Simulation summary

When Pt is calculated with PW91, the polycrystalline Poisson's ratio ν (Hill average) is 0.401, the speed of sound (longitudinal, polycrystalline) is 3.928 km/s, the isotropic aggregate V_S is 1.597 km/s and the Debye temperature from elastic constants is 214.8 K. In the lab, it shows a Poisson's ratio of 0.393, a longitudinal speed of sound of 3.96 km/s (polycrystal, 293 K), a transverse speed of sound of 1730 m/s, or 1.73 km/s (293 K) and a Debye temperature of 230 K (moderate-temperature value).

When Li (Fm-3m) is calculated with r²SCAN, the polycrystalline Poisson's ratio ν (Hill average) is 0.319. When Li (bcc, Im-3m) is measured, the Poisson's ratio is 0.36 (298 K).

We ran GGA-PBE on Ta (Im-3m) and found that its polycrystalline Poisson's ratio ν (Hill average) is 0.354, its speed of sound (longitudinal, polycrystalline) is 4.133 km/s, its isotropic aggregate V_S is 1.964 km/s and its Debye temperature from elastic constants is 249.8 K. In the lab, it shows a Poisson's ratio of 0.342 (fiber), a longitudinal speed of sound of 4100 m/s (bcc), a transverse speed of sound of 2.03 km/s and a Debye temperature of 240 K (low-temperature value).

When Mg2PbO4 (magnesium lead oxide) (Fd-3m) is calculated with LDA, the polycrystalline Poisson's ratio ν (Hill average) is 0.302, the speed of sound (longitudinal, polycrystalline) is 5.956 km/s, the isotropic aggregate V_S is 3.172 km/s and the Debye temperature from elastic constants is 467.5 K.

We ran r²SCAN+D3(BJ) on Mg (Im-3m) and found that its polycrystalline Poisson's ratio ν (Hill average) is 0.354. As measured, Mg (P63/mmc) has a Poisson's ratio of 0.29 (polycrystal, 295 K).

We ran GGA-PBEsol on Fe (Fm-3m) (remark: doubtful) and found that its polycrystalline Poisson's ratio ν (Hill average) is 0.251, its speed of sound (longitudinal, polycrystalline) is 7.803 km/s, its isotropic aggregate V_S is 4.500 km/s and its Debye temperature from elastic constants is 693.8 K. Experiment gives Fe (Im-3m) a longitudinal speed of sound of 5960 m/s, a transverse speed of sound of 3.23 km/s (293 K, isotropic solid) and a Debye temperature of 467 K (bulk Fe, approximate value). Experiment gives Fe (bcc, Im-3m) a Poisson's ratio of 0.291.

When Y4P2S3 (P-43m) is calculated with PET-MAD-S 1.6 (machine-learned potential), the polycrystalline Poisson's ratio ν (Hill average) is 0.394, the speed of sound (longitudinal, polycrystalline) is 4.707 km/s, the isotropic aggregate V_S is 1.972 km/s and the Debye temperature from elastic constants is 214.7 K.

We ran GGA-PBEsol on ordered Sn0.5Ge0.25Si0.25O2 (C2) (remark: doubtful: two programs disagree under PBEsol) and found that its polycrystalline Poisson's ratio ν (Hill average) is 0.007.

When Rb4MoSe4 (rubidium molybdenum selenide) (P-43m) is calculated with PET-OMat-S (machine-learned potential), the polycrystalline Poisson's ratio ν (Hill average) is 0.280, the speed of sound (longitudinal, polycrystalline) is 2.494 km/s, the isotropic aggregate V_S is 1.379 km/s and the Debye temperature from elastic constants is 135.6 K.

When Zr4Co7Si6 (zirconium cobalt silicide) (Im-3m) is calculated with GGA-PBEsol, the polycrystalline Poisson's ratio ν (Hill average) is 0.237.

We ran LDA on rock-salt CaSe and found that its polycrystalline Poisson's ratio ν (Hill average) is 0.233, its speed of sound (longitudinal, polycrystalline) is 5.119 km/s, its isotropic aggregate V_S is 3.019 km/s and its Debye temperature from elastic constants is 343.4 K.

We ran GGA-PBEsol on ordered NaTa0.5Nb0.5O3 (Fm-3m) and found that its polycrystalline Poisson's ratio ν (Hill average) is 0.265, its speed of sound (longitudinal, polycrystalline) is 7.890 km/s, its isotropic aggregate V_S is 4.463 km/s and its Debye temperature from elastic constants is 640.4 K.

We ran GGA-PBE on Ag and found that its polycrystalline Poisson's ratio ν (Hill average) is 0.359, its speed of sound (longitudinal, polycrystalline) is 3.542 km/s, its isotropic aggregate V_S is 1.659 km/s and its Debye temperature from elastic constants is 211.7 K. As measured, it has a Poisson's ratio of 0.37 (fcc, annealed), a longitudinal speed of sound of 3.607 km/s (0.99 fine), a transverse speed of sound of 1610 m/s, or 1.61 km/s (298 K) and a Debye temperature of 212 K (from elastic constants).

When cubic double perovskite Sr2ScTaO6 is calculated with GGA-PBEsol, the polycrystalline Poisson's ratio ν (Hill average) is 0.251, the speed of sound (longitudinal, polycrystalline) is 6.909 km/s, the isotropic aggregate V_S is 3.983 km/s and the Debye temperature from elastic constants is 557.4 K.

When Au is calculated with GGA-PBE, the polycrystalline Poisson's ratio ν (Hill average) is 0.435, the speed of sound (longitudinal, polycrystalline) is 3.005 km/s, the isotropic aggregate V_S is 1.016 km/s and the Debye temperature from elastic constants is 131.3 K. In the lab, it shows a Poisson's ratio of 0.42 (fcc), a longitudinal speed of sound of 3240 m/s (293 K, hard-drawn), a transverse speed of sound of 1.19 km/s (polycrystal) and a Debye temperature of 162 K (calorimetric, limit T to 0 K).

When rock-salt TiN (Fm-3m) is calculated with GGA-PBEsol, the polycrystalline Poisson's ratio ν (Hill average) is 0.221, the speed of sound (longitudinal, polycrystalline) is 10.28 km/s, the isotropic aggregate V_S is 6.152 km/s and the Debye temperature from elastic constants is 961.1 K. In the lab, it shows a Poisson's ratio of 0.222 (ceramic, hot isostatically pressed at 180 MPa, about 99.3% dense, vibrating discs), a longitudinal speed of sound of 9.4 km/s (Brillouin scattering), a transverse speed of sound of 5.72 km/s (Brillouin scattering) and a Debye temperature of 650 K.

When zinc-blende CdTe (F-43m) is calculated with r²SCAN+D3(BJ), the polycrystalline Poisson's ratio ν (Hill average) is 0.352, the speed of sound (longitudinal, polycrystalline) is 3.255 km/s, the isotropic aggregate V_S is 1.557 km/s and the Debye temperature from elastic constants is 159.9 K. Measurements on it find a Poisson's ratio of 0.41 (zincblende), a longitudinal speed of sound of 3.4 km/s (zincblende, 300 K), a transverse speed of sound of 1.7 km/s (zincblende, 300 K) and a Debye temperature of 158 K.